DFT results

| compound | symmetry | system | theory | remark | result | experiment |
|---|---|---|---|---|---|---|
| Fe4CoPtNi2 | P4mm, no. 99 | - | EAM (force field) | doubtful: it relaxed to a cell whose proportions differ from the given one's by over 8% | G_Hill 61.79 GPa; isotropic Young's modulus in the Voigt–Reuss–Hill (VRH) scheme 165.7 GPa; elastic constant C11 211.0 GPa; elastic constant C12 167.1 GPa; elastic constant C13 154.5 GPa; elastic constant C33 190.6 GPa | - |
| InGa3Al3Sb7 | Cm, no. 8 | - | PET-OMAD-S (machine-learned potential) | - | G_Hill 25.96 GPa; isotropic Young's modulus in the Voigt–Reuss–Hill (VRH) scheme 65.99 GPa; Poisson's ratio (Voigt–Reuss–Hill average) 0.271; hardness (Vickers, empirical estimate) 3.920 GPa; longitudinal acoustic velocity (polycrystalline average) 4.050 km s⁻¹; polycrystalline transverse sound velocity 2.270 km s⁻¹ | - |
| ZnReS4 | P2/m, no. 10 | - | PET-OMat-S (machine-learned potential) | - | G_Hill 43.19 GPa; isotropic Young's modulus in the Voigt–Reuss–Hill (VRH) scheme 112.9 GPa | - |
| Ti3GaO6 | R3, no. 146 | - | SevenNet-l3i5 (machine-learned potential) | - | G_Hill 45.19 GPa; isotropic Young's modulus in the Voigt–Reuss–Hill (VRH) scheme 125.5 GPa; elastic constant C11 278.4 GPa; elastic constant C12 162.4 GPa; elastic constant C13 147.2 GPa; elastic constant C33 229.9 GPa | - |
| In2GaSb2As | Imm2, no. 44 | - | PET-OMAD-S (machine-learned potential) | - | G_Hill 21.43 GPa; isotropic Young's modulus in the Voigt–Reuss–Hill (VRH) scheme 55.54 GPa; Poisson's ratio (Voigt–Reuss–Hill average) 0.296; hardness (Vickers, empirical estimate) 3.235 GPa; longitudinal acoustic velocity (polycrystalline average) 3.625 km s⁻¹; polycrystalline transverse sound velocity 1.951 km s⁻¹ | - |
| BiGaN2 | R-3m | - | PET-MAD-S 1.6 (machine-learned potential) | - | G_Hill 50.16 GPa; isotropic Young's modulus in the Voigt–Reuss–Hill (VRH) scheme 137.8 GPa; elastic constant C11 263.2 GPa; elastic constant C12 166.7 GPa; elastic constant C13 108.8 GPa; elastic constant C33 334.2 GPa | - |
| cubic SrTiO3 | Pm-3m | on the lattice of CaTiO3 | PET-OMat-S (machine-learned potential) | - | G_Hill 119.7 GPa; isotropic Young's modulus in the Voigt–Reuss–Hill (VRH) scheme 299.6 GPa; elastic constant C11 371.9 GPa; elastic constant C12 115.4 GPa; elastic constant C44 114.3 GPa; Poisson's ratio (Voigt–Reuss–Hill average) 0.252 | unstrained SrTiO3 (Pm-3m): shear modulus = 116.8 GPa, Young's modulus = 285 GPa, Poisson's ratio = 0.237; unstrained SrTiO3 (cubic perovskite, Pm-3m): C11 = 322 GPa (resonant ultrasound spectroscopy), C12 = 104 GPa (resonant ultrasound spectroscopy); unstrained SrTiO3 (cubic, Pm-3m): C44 = 123.6 GPa (single crystal) |
| Ta2IrCo5 | Amm2, no. 38 | - | MACE-MPA-0 (machine-learned potential) | - | G_Hill 105.0 GPa; isotropic Young's modulus in the Voigt–Reuss–Hill (VRH) scheme 277.3 GPa; Poisson's ratio (Voigt–Reuss–Hill average) 0.321; longitudinal acoustic velocity (polycrystalline average) 5.366 km s⁻¹; polycrystalline transverse sound velocity 2.756 km s⁻¹; Debye temperature derived from elastic moduli 393.4 K | - |
| wurtzite InAs | P63mc | - | GFN1-xTB (tight binding) | - | G_Hill 14.65 GPa; isotropic Young's modulus in the Voigt–Reuss–Hill (VRH) scheme 40.25 GPa; elastic constant C11 73.61 GPa; elastic constant C12 44.41 GPa; elastic constant C13 37.87 GPa; elastic constant C33 90.74 GPa | InAs (F-43m): shear modulus = 30.5 GPa (isotropic average), Young's modulus = 74 GPa |
| omeiite (OsAs2) | Pnnm, no. 58 | - | DFT (r2SCAN) | - | G_Hill 134.1 GPa; isotropic Young's modulus in the Voigt–Reuss–Hill (VRH) scheme 322.4 GPa; Poisson's ratio (Voigt–Reuss–Hill average) 0.203; longitudinal acoustic velocity (polycrystalline average) 5.707 km s⁻¹; polycrystalline transverse sound velocity 3.485 km s⁻¹ | - |
| ordered In0.25Al0.75Sb | P-4m2, no. 115 | using the GaAl3Sb4 cell parameters | DFT (LDA) | - | G_Hill 27.40 GPa; isotropic Young's modulus in the Voigt–Reuss–Hill (VRH) scheme 72.24 GPa; elastic constant C11 109.2 GPa; elastic constant C12 36.04 GPa; elastic constant C13 53.97 GPa | - |
| cubic SrZrO3 | - | - | WC | - | G_Hill 93.88 GPa; isotropic Young's modulus in the Voigt–Reuss–Hill (VRH) scheme 236.5 GPa; elastic constant C11 341.8 GPa; elastic constant C12 75.14 GPa; elastic constant C44 74.00 GPa | SrZrO3 (perovskite, Pnma): Young's modulus = 169.5 GPa (ceramic, pressureless sintered, nanoindentation) |
| Sr2RuNbO6 | P4/mmm | - | SevenNet-0 (machine-learned potential) | - | G_Hill 62.42 GPa; isotropic Young's modulus in the Voigt–Reuss–Hill (VRH) scheme 165.5 GPa; Poisson's ratio (Voigt–Reuss–Hill average) 0.326; longitudinal acoustic velocity (polycrystalline average) 6.431 km s⁻¹; polycrystalline transverse sound velocity 3.270 km s⁻¹; Debye temperature derived from elastic moduli 461.3 K | - |
| ordered In0.8Al0.2Sb | Cm, no. 8 | - | PET-OMAD-S (machine-learned potential) | - | G_Hill 20.54 GPa; isotropic Young's modulus in the Voigt–Reuss–Hill (VRH) scheme 52.73 GPa | - |
| ordered Mg2Sn0.5Si0.5O4 | C2/m, no. 12 | - | MACE-MPA-0 (machine-learned potential) | - | G_Hill 73.72 GPa; isotropic Young's modulus in the Voigt–Reuss–Hill (VRH) scheme 188.7 GPa; Poisson's ratio (Voigt–Reuss–Hill average) 0.280; longitudinal acoustic velocity (polycrystalline average) 7.750 km s⁻¹; polycrystalline transverse sound velocity 4.286 km s⁻¹; Debye temperature derived from elastic moduli 639.4 K | - |
| NaLi2F3 | Immm, no. 71 | - | SevenNet-l3i5 (machine-learned potential) | - | G_Hill 32.47 GPa; isotropic Young's modulus in the Voigt–Reuss–Hill (VRH) scheme 81.21 GPa | - |
| ThPt5 | P6/mmm, no. 191 | - | PET-OMat-S (machine-learned potential) | - | G_Hill 75.33 GPa; isotropic Young's modulus in the Voigt–Reuss–Hill (VRH) scheme 200.1 GPa; elastic constant C11 284.7 GPa; elastic constant C12 151.3 GPa; elastic constant C13 133.4 GPa; elastic constant C33 338.4 GPa | - |
| SiGe7 | P-43m | - | GFN1-xTB (tight binding) | - | G_Hill 33.89 GPa; isotropic Young's modulus in the Voigt–Reuss–Hill (VRH) scheme 87.61 GPa; elastic constant C11 104.4 GPa; elastic constant C12 53.37 GPa; elastic constant C44 40.97 GPa; Poisson's ratio (Voigt–Reuss–Hill average) 0.293 | - |
| ScGaO3 | R32, no. 155 | - | DFT (PBE) | - | G_Hill 77.31 GPa; isotropic Young's modulus in the Voigt–Reuss–Hill (VRH) scheme 203.3 GPa; elastic constant C11 313.6 GPa; elastic constant C12 146.8 GPa; elastic constant C13 116.1 GPa | - |
| RuCuAg | I4mm, no. 107 | - | PET-OMAD-S (machine-learned potential) | - | G_Hill 57.88 GPa; isotropic Young's modulus in the Voigt–Reuss–Hill (VRH) scheme 156.8 GPa; elastic constant C11 265.6 GPa; elastic constant C12 157.7 GPa; elastic constant C13 147.9 GPa; elastic constant C33 203.0 GPa | - |
| ordered HfGe0.5Si0.5O4 | I-4m2, no. 119 | - | PET-OMat-S (machine-learned potential) | - | G_Hill 94.99 GPa; isotropic Young's modulus in the Voigt–Reuss–Hill (VRH) scheme 247.5 GPa; elastic constant C11 376.1 GPa; elastic constant C12 74.45 GPa; elastic constant C13 140.3 GPa; elastic constant C33 444.3 GPa | - |
| WMoSe4 | P-6m2 | - | rev-vdW-DF2 | - | G_Hill 36.40 GPa; isotropic Young's modulus in the Voigt–Reuss–Hill (VRH) scheme 87.86 GPa; elastic constant C11 184.0 GPa; elastic constant C12 39.91 GPa; elastic constant C13 11.67 GPa | - |
| PtPdIr2Si4 | Pm, no. 6 | - | PET-OMat-S (machine-learned potential) | - | G_Hill 81.62 GPa; isotropic Young's modulus in the Voigt–Reuss–Hill (VRH) scheme 213.6 GPa | - |
| ScAlO3 | R3c, no. 161 | - | MACE-MPA-0 (machine-learned potential) | - | G_Hill 102.8 GPa; isotropic Young's modulus in the Voigt–Reuss–Hill (VRH) scheme 259.1 GPa; elastic constant C11 367.7 GPa; elastic constant C12 159.9 GPa; elastic constant C13 91.53 GPa; elastic constant C33 249.1 GPa | ScAlO3 (perovskite, Pnma): shear modulus = 140 GPa (isotropic aggregate value) |
| 3R-WS2 | R3m | - | PBE+D3(BJ) | - | G_Hill 48.90 GPa; isotropic Young's modulus in the Voigt–Reuss–Hill (VRH) scheme 117.6 GPa; ΔE relative to 2H 0.47 meV per atom; Poisson's ratio (Voigt–Reuss–Hill average) 0.203 | WS2 (P63/mmc): Young's modulus = 302.4 GPa (monolayer) |
| anatase TiO2 | - | - | DFT (r2SCAN) | - | G_Hill 62.08 GPa; isotropic Young's modulus in the Voigt–Reuss–Hill (VRH) scheme 168.7 GPa; total-energy difference E − E_C2/m -1.60 meV per atom; Poisson's ratio (Voigt–Reuss–Hill average) 0.359; longitudinal acoustic velocity (polycrystalline average) 8.529 km s⁻¹ | TiO2 (P42/mnm): longitudinal speed of sound = 9.26 km/s (Voigt-Reuss-Hill average of measured elastic constants); TiO2 (phase not stated): shear modulus = 113 GPa (polycrystal, 298 K); TiO2 (rutile, P42/mnm): Young's modulus = 283 GPa (ceramic), Poisson's ratio = 0.278 (single crystal, 298 K, Hill average from single-crystal constants, ultrasonic pulse) |
| Mg7Ta | Fm-3m | - | DFT (PBE) | - | G_Hill 29.66 GPa; isotropic Young's modulus in the Voigt–Reuss–Hill (VRH) scheme 74.90 GPa; elastic constant C11 71.61 GPa; elastic constant C12 43.04 GPa; elastic constant C44 48.16 GPa | - |
| Ge2Si | P3m1, no. 156 | - | DFT (PBE) | - | G_Hill 52.37 GPa; isotropic Young's modulus in the Voigt–Reuss–Hill (VRH) scheme 125.8 GPa; elastic constant C11 147.1 GPa; elastic constant C12 36.46 GPa; elastic constant C13 27.10 GPa | - |
| BVSi2 | R3m, no. 160 | - | MACE-MPA-0 (machine-learned potential) | - | G_Hill 38.52 GPa; isotropic Young's modulus in the Voigt–Reuss–Hill (VRH) scheme 106.3 GPa; elastic constant C11 182.8 GPa; elastic constant C12 117.1 GPa; elastic constant C13 129.4 GPa; elastic constant C33 220.8 GPa | - |
| TaSiC2 | P6_3mc, no. 186 | - | SevenNet-0 (machine-learned potential) | doubtful: it relaxed to a cell whose proportions differ from the given one's by over 8% | G_Hill 62.43 GPa; isotropic Young's modulus in the Voigt–Reuss–Hill (VRH) scheme 168.5 GPa; elastic constant C11 284.8 GPa; elastic constant C12 136.4 GPa; elastic constant C13 159.4 GPa; elastic constant C33 213.4 GPa | - |
| In2SbBr | Cm, no. 8 | - | PBE+D3(BJ) | - | G_Hill 8.21 GPa; isotropic Young's modulus in the Voigt–Reuss–Hill (VRH) scheme 20.97 GPa; Poisson's ratio (Voigt–Reuss–Hill average) 0.277 | - |
| Ga3P2As | Imm2, no. 44 | - | PET-OMat-S (machine-learned potential) | - | G_Hill 45.49 GPa; isotropic Young's modulus in the Voigt–Reuss–Hill (VRH) scheme 112.1 GPa | - |